DFT results

Task: estimate the r²SCAN result for pyrite-type CuS2(201) surface.
Answer: surface energy 0.43 J/m²

Q: What does r2SCAN+rVV10 give for Ni2RuIr2 (#12)?
A: The volume is 12.6 Å³ per atom.

Q: What does r²SCAN give for antiperovskite K3OI?
A: The volume is 29.7 Å³ per atom.
Experiment gives K3OI (Pm-3m) a volume of 29.49 Å³/atom (diffraction).

Q: What does RPBE against the same mixture relaxed again give for Ni2Al2GeSi (#62) (compare: mixture)?
A: The energy in RPBE above the mixture of its competing phases is 37 meV per atom.

Task: estimate the HSE result for K2HgZn2GeTe6 (C2/c).
Answer: computed least direct gap 0.95 eV

Q: What does HSE give for GeSi3 (R3m)?
A: The computed band gap is 1.06 eV.

Q: What does r²SCAN give for tetragonal Cu2CdGeSe4(001) surface?
A: The ionization potential is 4.98 eV.

Q: What does r²SCAN give for BiSc2O2 (#139)?
A: The volume is 17.1 Å³ per atom.

Task: estimate the r²SCAN result for Sr3MoO6 (P21/c).
Answer: shear modulus 52 GPa and Young's modulus 136 GPa

Q: What does vdW-DF3-opt2 give for PbSn2As2 (#166)?
A: The volume is 26.9 Å³ per atom.

Task: estimate the r2SCAN+rVV10 result for Nd(OH)2F(10-1) surface (#11) (remark: 4f levels left out).
Answer: ionization potential 6.70 eV

Task: estimate the r²SCAN result for CaNi2O4 (#11).
Answer: largest atomic moment 1.60 μB, magnetisation 0.00 T and lead of parallel spins over the best other order -5 meV per magnetic atom